When zinc-blende Sn₀.₅Ge₀.₅ is calculated with DFT-r2SCAN, the V/N is 28.8 Å³/atom.
When Ge₂As₂Te₅ in P-3m1 is calculated with DFT (LDA), the V/N is 26.4 Å³/atom.
We ran MACE-MPA-0+D3(BJ) (machine-learned potential) on α-HgI₂ and found that its V/N is 40.5 Å³/atom. In the lab, HgI2 (P42/nmc) shows a volume of 39.46 Å³/atom (diffraction).
We ran DFT-PBE on Hf3SnO8 in Pmm2 and found that its V/N is 11.4 Å³/atom.
We ran Stillinger-Weber (force field) on ordered Cd₀.₈₇₅Hg₀.₁₂₅S in Cm ((010) biaxial strain, ε = +1%) and found that its V/N is 25.2 Å³/atom.
When InYAl₂N₄ in P-42m is calculated with RPBE, the V/N is 13.9 Å³/atom.
We ran DFT-PBEsol on Sc₄YN₅ in R-3m and found that its V/N is 11.8 Å³/atom.
When ordered Ta₀.₅Nb₀.₅Mo in C2/m is calculated with PET-OMat-S (machine-learned potential), the V/N is 16.9 Å³/atom.
We ran PET-MAD-S 1.6 (machine-learned potential) on ordered Sn₀.₈Ge₀.₂S₀.₆Te₀.₄ in Cm (uniaxially strained by +1.5% along [010]) (remark: doubtful: it relaxed to a cell whose proportions differ from the given one's by over 8%) and found that its V/N is 27.8 Å³/atom.
We ran PET-OMat-S (machine-learned potential) on NaTlO in P6₃mc and found that its V/N is 21.2 Å³/atom.
When ordered CoS₀.₅Se₀.₅ in P3m1 is calculated with DFT (LDA), the V/N is 15.6 Å³/atom.
We ran DFT (LDA) on cubic perovskite SrNbO₃ and found that its V/N is 12.7 Å³/atom. As measured, SrNbO3 (Pnma) has a volume of 13.07 Å³/atom (diffraction).
When IrCoNiAl3 in P4mm is calculated with DFT-PBEsol, the V/N is 12.2 Å³/atom.
When ordered Sn₀.₅Ge₀.₅O in P4/nmm ((001) biaxial strain, ε = -0.8%) is calculated with rev-vdW-DF2, the V/N is 15.9 Å³/atom.
When Ni3GeSi2 in Pm (+1% uniaxial strain along [001]) is calculated with DFT (LDA), the V/N is 11.5 Å³/atom.
When K₅AuCO in R3m is calculated with DFT-PBE (remark: doubtful), the V/N is 34.8 Å³/atom.
We ran DFT-PBEsol on ZnSiO3 in Imm2 (+1.2% biaxial strain in the (100) plane) and found that its V/N is 8.9 Å³/atom. Measurements on unstrained ZnSiO3 (C2/c) find a volume of 11.05 Å³/atom (diffraction).
We ran SevenNet-0 (machine-learned potential) on Sc₂AlIn₃N₆ in P1 (under an applied pressure of 2.5 GPa) and found that its V/N is 14.3 Å³/atom.
When SrLa₂TiO₆ in R32 is calculated with SevenNet-l3i5 (machine-learned potential), the V/N is 17.6 Å³/atom.
We ran PET-OMat-S (machine-learned potential) on CsCl-type TlI in Pm-3m and found that its V/N is 39.4 Å³/atom. In the lab, TlI (Pm-3m) shows a volume of 36.99 Å³/atom (diffraction).
When wurtzite AlN in P63mc (+1% biaxial strain in the (0001) plane) is calculated with DFT-r2SCAN, the V/N is 10.6 Å³/atom. Experimentally, unstrained AlN (P63mc) has a volume of 10.43 Å³/atom (diffraction).
We ran MACE-MPA-0 (machine-learned potential) on BaFe₂HfO₆ in P4/mmm and found that its V/N is 12.0 Å³/atom.
We ran DFT-PBE on Zr₃Mg in Pm-3m and found that its V/N is 22.4 Å³/atom.
When Fe₂P in Pnma is calculated with DFT-PBEsol, the V/N is 10.4 Å³/atom. Experiment gives Fe2P (P-62m) a volume of 10.77 Å³/atom (diffraction).
When Pb₃HgSe₄ in R-3m is calculated with MACE-MPA-0 (machine-learned potential), the V/N is 28.5 Å³/atom.
We ran MACE-MPA-0 (machine-learned potential) on Ta₂Ag in P-3m1 and found that its V/N is 17.9 Å³/atom.
When alpha-W is calculated with DFT-r2SCAN, the V/N is 16.0 Å³/atom. In experiments on it, the volume is 15.85 Å³/atom (diffraction).
When Sc2InGaN4 in P2/m is calculated with PET-MAD-S 1.6 (machine-learned potential), the V/N is 11.1 Å³/atom.
We ran DFT-PBEsol on ordered InP₀.₅As₀.₅ in P-4m2 and found that its V/N is 26.8 Å³/atom.
When Mg4HfZrO8 in C2/m is calculated with DFT-PBEsol, the V/N is 11.7 Å³/atom.
We ran GFN1-xTB (tight binding) on InN in F-43m and found that its V/N is 17.4 Å³/atom. In the lab, InN (P63mc) shows a volume of 15.39 Å³/atom (diffraction).
When ordered Ga₀.₂₅Al₀.₇₅N in P-43m (under an applied pressure of 8 GPa) is calculated with DFT-PBEsol, the V/N is 10.3 Å³/atom.